Simulation summary

BLYP predicts that AlF3 in Pm-3m has a polycrystalline shear modulus in the Voigt-Reuss-Hill approximation of 66.41 GPa, a VRH Young's modulus of 164.2 GPa, an elastic constant C11 of 261.4 GPa, an elastic constant C12 of 24.92 GPa and an elastic constant C44 of 44.21 GPa. PET-OMAD-S (machine-learned potential) gives rhombohedral Ga4AlAs5 in R3m a polycrystalline shear modulus in the Voigt-Reuss-Hill approximation of 37.14 GPa and a VRH Young's modulus of 93.45 GPa. MACE-MPA-0 (machine-learned potential) predicts that ScTiSO6 in P312 has a polycrystalline shear modulus in the Voigt-Reuss-Hill approximation of 88.71 GPa, a VRH Young's modulus of 225.6 GPa, an elastic constant C11 of 308.6 GPa, an elastic constant C12 of 110.5 GPa, an elastic constant C13 of 98.98 GPa and an elastic constant C33 of 253.9 GPa. MACE-MPA-0 (machine-learned potential) predicts that orthorhombic Co2Pt3Ni3 in Pmmm has a polycrystalline shear modulus in the Voigt-Reuss-Hill approximation of 97.00 GPa and a VRH Young's modulus of 254.0 GPa. PET-OMat-S (machine-learned potential) predicts that trigonal YScInN3 in P3m1 has a polycrystalline shear modulus in the Voigt-Reuss-Hill approximation of 91.58 GPa, a VRH Young's modulus of 231.2 GPa, an elastic constant C11 of 315.9 GPa, an elastic constant C12 of 99.39 GPa, an elastic constant C13 of 81.18 GPa and an elastic constant C33 of 305.6 GPa. SevenNet-l3i5 (machine-learned potential) gives monoclinic ZrV3Si2Ge2 in Pm a polycrystalline shear modulus in the Voigt-Reuss-Hill approximation of 54.86 GPa, a VRH Young's modulus of 147.5 GPa, a polycrystalline Poisson's ratio ν (Hill average) of 0.344, a polycrystalline longitudinal elastic wave velocity v_l of 6.139 km/s, a transverse wave speed c_T in a polycrystalline solid of 2.993 km/s and an elastic-constant Debye temperature T_D of 405.1 K. Stillinger-Weber (force field) predicts that rhombohedral CdZn4S5 in R3m has a polycrystalline shear modulus in the Voigt-Reuss-Hill approximation of 29.30 GPa, a VRH Young's modulus of 78.27 GPa, an elastic constant C11 of 121.8 GPa, an elastic constant C12 of 56.12 GPa, an elastic constant C13 of 58.27 GPa and an elastic constant C33 of 126.6 GPa. DFT (PBE) gives cubic SrZrO3 in Pm-3m a polycrystalline shear modulus in the Voigt-Reuss-Hill approximation of 90.91 GPa, a VRH Young's modulus of 227.8 GPa, an elastic constant C11 of 313.2 GPa, an elastic constant C12 of 73.53 GPa and an elastic constant C44 of 75.47 GPa. In experiments on SrZrO3 (perovskite, Pnma), the Young's modulus is 170 GPa. SevenNet-0 (machine-learned potential) predicts that Pt in Fm-3m has a polycrystalline shear modulus in the Voigt-Reuss-Hill approximation of 47.04 GPa, a VRH Young's modulus of 132.8 GPa, an elastic constant C11 of 279.9 GPa, an elastic constant C12 of 236.8 GPa and an elastic constant C44 of 78.79 GPa. Experiment gives Pt (Fm-3m) a shear modulus of 64 GPa (fcc), a Young's modulus of 168 GPa (fcc), a C11 of 347 GPa (fcc), a C12 of 250.7 GPa (fcc, 298 K) and a C44 of 76.5 GPa (single crystal, 300 K). SevenNet-0 (machine-learned potential) gives wurtzite BeS a polycrystalline shear modulus in the Voigt-Reuss-Hill approximation of 50.06 GPa, a VRH Young's modulus of 127.9 GPa, an elastic constant C11 of 173.1 GPa, an elastic constant C12 of 67.25 GPa, an elastic constant C13 of 54.83 GPa and an elastic constant C33 of 164.6 GPa. PW91 gives B4 ZnO a polycrystalline shear modulus in the Voigt-Reuss-Hill approximation of 41.83 GPa, a VRH Young's modulus of 113.7 GPa, an elastic constant C11 of 192.8 GPa, an elastic constant C12 of 110.2 GPa and an elastic constant C13 of 98.60 GPa. Experimentally, it has a shear modulus of 46 GPa (wurtzite, single crystal, average computed from measured stiffnesses), a Young's modulus of 119 GPa (ceramic, 298 K, 0.5% porosity), a C11 of 210 GPa (single crystal), a C12 of 118 GPa (wurtzite, single crystal) and a C13 of 105.1 GPa (single crystal, 300 K). SevenNet-l3i5 (machine-learned potential) predicts that willemite-II Si3N4 in I-43d has a polycrystalline shear modulus in the Voigt-Reuss-Hill approximation of 150.8 GPa, a VRH Young's modulus of 376.9 GPa, an elastic constant C11 of 374.5 GPa, an elastic constant C12 of 189.6 GPa and an elastic constant C44 of 209.3 GPa. As measured, Si3N4 (P63/m) has a shear modulus of 121 GPa (ceramic, hot-pressed NC-132, with sintering additive, uncorroded). As measured, Si3N4 (phase not stated) has a Young's modulus of 310 GPa (bulk ball). DFT (PBEsol) gives rhombohedral ZnSnN2 in R-3m (using the ZnGeN2 cell parameters) a polycrystalline shear modulus in the Voigt-Reuss-Hill approximation of 154.7 GPa, a VRH Young's modulus of 407.2 GPa, an elastic constant C11 of 639.4 GPa, an elastic constant C12 of 278.7 GPa and an elastic constant C13 of 233.3 GPa. DFT (PBE) gives cubic Y2O3 in Ia-3 a polycrystalline shear modulus in the Voigt-Reuss-Hill approximation of 62.66 GPa, a VRH Young's modulus of 163.3 GPa, an elastic constant C11 of 208.9 GPa, an elastic constant C12 of 102.5 GPa and an elastic constant C44 of 69.89 GPa. In the lab, Y2O3 (Ia-3) shows a shear modulus of 65.5 GPa (cubic, polycrystal, 298 K, resonance), a Young's modulus of 180 GPa (ceramic, 298 K, extrapolated to zero porosity), a C11 of 233 GPa (cubic, single crystal, 298 K), a C12 of 101 GPa (cubic, single crystal, 298 K) and a C44 of 67 GPa (cubic, single crystal, 298 K). PET-OMat-S (machine-learned potential) gives orthorhombic InGaAsBi in Pmm2 a polycrystalline shear modulus in the Voigt-Reuss-Hill approximation of 18.61 GPa and a VRH Young's modulus of 48.26 GPa. MACE-MPA-0 (machine-learned potential) predicts that orthorhombic HfFeCoNi in Pmm2 has a polycrystalline shear modulus in the Voigt-Reuss-Hill approximation of 44.59 GPa, a VRH Young's modulus of 121.7 GPa and a polycrystalline Poisson's ratio ν (Hill average) of 0.365. MACE-MPA-0 (machine-learned potential) gives tetragonal Mn3Fe3Ga2C2 in P-4m2 a polycrystalline shear modulus in the Voigt-Reuss-Hill approximation of 88.97 GPa, a VRH Young's modulus of 223.4 GPa, an elastic constant C11 of 310.5 GPa, an elastic constant C12 of 71.72 GPa, an elastic constant C13 of 75.39 GPa and an elastic constant C33 of 304.1 GPa. PET-MAD-S 1.6 (machine-learned potential) gives trigonal CdZnSSe in P3m1 (using the HgZnSSe cell parameters) a polycrystalline shear modulus in the Voigt-Reuss-Hill approximation of 21.49 GPa, a VRH Young's modulus of 57.16 GPa, an elastic constant C11 of 84.99 GPa, an elastic constant C12 of 42.71 GPa, an elastic constant C13 of 36.24 GPa and an elastic constant C33 of 105.1 GPa. PET-MAD-S 1.6 (machine-learned potential) gives rhombohedral HfV2Nb2N5 in R3m a polycrystalline shear modulus in the Voigt-Reuss-Hill approximation of 101.7 GPa, a VRH Young's modulus of 269.2 GPa, an elastic constant C11 of 356.7 GPa, an elastic constant C12 of 180.6 GPa, an elastic constant C13 of 206.7 GPa and an elastic constant C33 of 391.4 GPa. PET-OMAD-S (machine-learned potential) predicts that monoclinic SnGe3Te4 in C2/m has a polycrystalline shear modulus in the Voigt-Reuss-Hill approximation of 29.89 GPa, a VRH Young's modulus of 73.96 GPa, a polycrystalline Poisson's ratio ν (Hill average) of 0.237, a polycrystalline longitudinal elastic wave velocity v_l of 3.640 km/s, a transverse wave speed c_T in a polycrystalline solid of 2.137 km/s and an elastic-constant Debye temperature T_D of 235.5 K. When Ge0.75Sn0.25Te (alloy, R3m) is measured, the longitudinal speed of sound is 3 km/s (resonant ultrasound spectroscopy) and the transverse speed of sound is 1.6 km/s (resonant ultrasound spectroscopy). When SnGe3Te4 (alloy, R3m) is measured, the shear modulus is 16.5 GPa (resonant ultrasound spectroscopy at room temperature), the Young's modulus is 42.9 GPa (resonant ultrasound spectroscopy at room temperature) and the Poisson's ratio is 0.29 (resonant ultrasound spectroscopy at room temperature). MACE-MPA-0 (machine-learned potential) gives cubic PbSrHf2O6 in Fm-3m a polycrystalline shear modulus in the Voigt-Reuss-Hill approximation of 92.39 GPa, a VRH Young's modulus of 234.8 GPa, an elastic constant C11 of 325.8 GPa, an elastic constant C12 of 92.87 GPa, an elastic constant C44 of 79.10 GPa and a polycrystalline Poisson's ratio ν (Hill average) of 0.271. PET-OMat-S (machine-learned potential) gives monoclinic PdPtSi2 in P21/m a polycrystalline shear modulus in the Voigt-Reuss-Hill approximation of 64.58 GPa and a VRH Young's modulus of 170.4 GPa. SevenNet-l3i5 (machine-learned potential) predicts that monoclinic In8N7Sb in Cm has a polycrystalline shear modulus in the Voigt-Reuss-Hill approximation of 30.75 GPa and a VRH Young's modulus of 83.84 GPa. SevenNet-0 (machine-learned potential) predicts that tetragonal BaSr2Nb3O9 in P4/mmm has a polycrystalline shear modulus in the Voigt-Reuss-Hill approximation of 69.50 GPa, a VRH Young's modulus of 183.5 GPa, an elastic constant C11 of 309.1 GPa, an elastic constant C12 of 101.7 GPa, an elastic constant C13 of 100.9 GPa and an elastic constant C33 of 307.4 GPa.